{"compound": "HfVC", "space_group": "Fmmm", "method": "r²SCAN", "electron-phonon coupling constant λ": 0.712, "electrons' mean free path at 300 K [nm]": 2.795}
{"compound": "PdTe", "space_group": "Cmcm", "experimental value": "PdTe (P63/mmc): electron–phonon coupling constant 0.7 (polycrystal, by McMillan's formula, McMillan formula from Tc and a Debye temperature of 200 K)", "method": "PBEsol", "electron-phonon coupling constant λ": 0.317, "electrons' mean free path at 300 K [nm]": 10.13}
{"compound": "TiZn6Rh", "space_group": "Fm-3m", "method": "r²SCAN", "electron-phonon coupling constant λ": 0.402, "electrons' mean free path at 300 K [nm]": 4.579}
{"compound": "Nb₂MoRu", "space_group": "Fm3̄m", "method": "r²SCAN", "electron-phonon coupling constant λ": 0.266, "electrons' mean free path at 300 K [nm]": 16.67}
{"compound": "LaZnSi", "space_group": "Imma", "method": "r²SCAN", "electron-phonon coupling constant λ": 0.327, "electrons' mean free path at 300 K [nm]": 6.366}
{"compound": "Be", "space_group": "P6₃/mmc", "system": "+1.8% shear deformation between [0001] and [112̄0]", "experimental value": "unstrained Be (P63/mmc): electron–phonon coupling constant 0.24 (empirical value)", "method": "r²SCAN", "electron-phonon coupling constant λ": 0.177, "electrons' mean free path at 300 K [nm]": 62.67}
{"compound": "Zr3InB4", "space_group": "Pmmm", "method": "r²SCAN", "electron-phonon coupling constant λ": 0.438, "electrons' mean free path at 300 K [nm]": 6.372}
{"compound": "Mo3Al5", "space_group": "Cmmm", "system": "on the lattice of Ta3Al5", "method": "r²SCAN", "electron-phonon coupling constant λ": 0.784, "electrons' mean free path at 300 K [nm]": 2.108}
{"compound": "TaV", "space_group": "Pm-3m", "system": "1 + 1 superlattice", "experimental value": "Ta0.5V0.5 (alloy, Im-3m): electron–phonon coupling constant 0.558 (by McMillan's formula, McMillan formula)", "method": "r²SCAN", "electron-phonon coupling constant λ": 1.258, "electrons' mean free path at 300 K [nm]": 2.121}
{"compound": "A15 V₃Rh", "method": "r²SCAN", "electron-phonon coupling constant λ": 0.263, "electrons' mean free path at 300 K [nm]": 6.754}
{"compound": "Ti₆ZnAl", "space_group": "Pm3̄", "method": "r²SCAN", "electron-phonon coupling constant λ": 0.255, "electrons' mean free path at 300 K [nm]": 4.939}
{"compound": "Au", "space_group": "Fm3̄m", "experimental value": "electron–phonon coupling constant 0.13 (femtosecond pump-probe reflectivity)", "method": "r²SCAN", "electron-phonon coupling constant λ": 0.210, "electrons' mean free path at 300 K [nm]": 30.76}
{"compound": "TiVB₄", "space_group": "Immm", "method": "r²SCAN", "electron-phonon coupling constant λ": 0.254, "electrons' mean free path at 300 K [nm]": 13.66}
{"compound": "NbNiPt₂", "space_group": "Pmmn", "method": "r²SCAN", "electron-phonon coupling constant λ": 0.268, "electrons' mean free path at 300 K [nm]": 9.252}
{"compound": "Y₂ZrNiCu₂Al₃", "space_group": "Amm2", "method": "r²SCAN", "electron-phonon coupling constant λ": 0.542, "electrons' mean free path at 300 K [nm]": 3.331}
{"compound": "ordered Hf₀.₇₅Zr₀.₂₅N", "space_group": "Pmm2", "method": "r²SCAN", "electron-phonon coupling constant λ": 0.423, "electrons' mean free path at 300 K [nm]": 8.029}
{"compound": "TiNbGe", "space_group": "Pmm2", "method": "r²SCAN", "electron-phonon coupling constant λ": 0.277, "electrons' mean free path at 300 K [nm]": 6.377}
{"compound": "Cu₅Sn", "space_group": "C2", "method": "PBEsol", "electron-phonon coupling constant λ": 0.281, "electrons' mean free path at 300 K [nm]": 15.70}
{"compound": "ZrTaW2Si2", "space_group": "Fmm2", "method": "r²SCAN", "electron-phonon coupling constant λ": 0.794, "electrons' mean free path at 300 K [nm]": 2.450}
{"compound": "TaAl₂", "space_group": "Pmmn", "method": "PBEsol", "electron-phonon coupling constant λ": 0.464, "electrons' mean free path at 300 K [nm]": 7.018}
{"compound": "cubic Ti₂C", "method": "r²SCAN", "electron-phonon coupling constant λ": 0.173, "electrons' mean free path at 300 K [nm]": 9.335}
{"compound": "Ti2InC", "space_group": "P63/mmc", "system": "+3.6% biaxial strain in the (10-10) plane, other dimensions held", "method": "r²SCAN", "electron-phonon coupling constant λ": 0.148, "electrons' mean free path at 300 K [nm]": 15.43}
{"compound": "HfRhPt", "space_group": "Imm2", "system": "in the TaRhPt lattice", "method": "r²SCAN", "electron-phonon coupling constant λ": 0.428, "electrons' mean free path at 300 K [nm]": 6.679}
{"compound": "V₄ZnAlC₂", "space_group": "P6̄m2", "system": "in the V₄AuAlC₂ lattice", "method": "PBEsol", "remark": "doubtful: the k-mesh, or the interpolation on it, may be too coarse", "electron-phonon coupling constant λ": 0.433}
{"compound": "Al₂NP", "space_group": "P4̄m2", "system": "uniaxial [100] strain of -2.4%, laterally clamped", "method": "PBEsol", "remark": "doubtful", "electron-phonon coupling constant λ": 0.295, "electrons' mean free path at 300 K [nm]": 20.81}
{"compound": "HfNbPd₄", "space_group": "Pmmm", "system": "in the TaNbPd₄ lattice", "method": "r²SCAN", "electron-phonon coupling constant λ": 0.413, "electrons' mean free path at 300 K [nm]": 7.282}
{"compound": "Y₂PdSi", "space_group": "Amm2", "method": "r²SCAN", "electron-phonon coupling constant λ": 0.275, "electrons' mean free path at 300 K [nm]": 5.927}
{"compound": "ZrNbAl₄", "space_group": "F4̄3m", "method": "r²SCAN", "electron-phonon coupling constant λ": 0.284, "electrons' mean free path at 300 K [nm]": 9.184}
{"compound": "ordered Hf₀.₅Zr₀.₅Mo₂", "space_group": "F4̄3m", "method": "r²SCAN", "electron-phonon coupling constant λ": 0.286, "electrons' mean free path at 300 K [nm]": 10.40}
{"compound": "face-centered cubic Pt", "system": "+1% (110) biaxial strain", "experimental value": "unstrained Pt (Fm-3m): electron–phonon coupling constant 0.6 (empirical, from tunnelling, Tc and specific heat)", "method": "PBEsol", "electron-phonon coupling constant λ": 0.550, "electrons' mean free path at 300 K [nm]": 5.765}
{"compound": "rutile-type RuO₂", "system": "+3.6% shear deformation between [110] and [001]", "method": "r²SCAN", "electron-phonon coupling constant λ": 0.625, "electrons' mean free path at 300 K [nm]": 5.242}
{"compound": "NbTi₂MoB₄", "space_group": "Amm2", "method": "r²SCAN", "electron-phonon coupling constant λ": 0.261, "electrons' mean free path at 300 K [nm]": 10.38}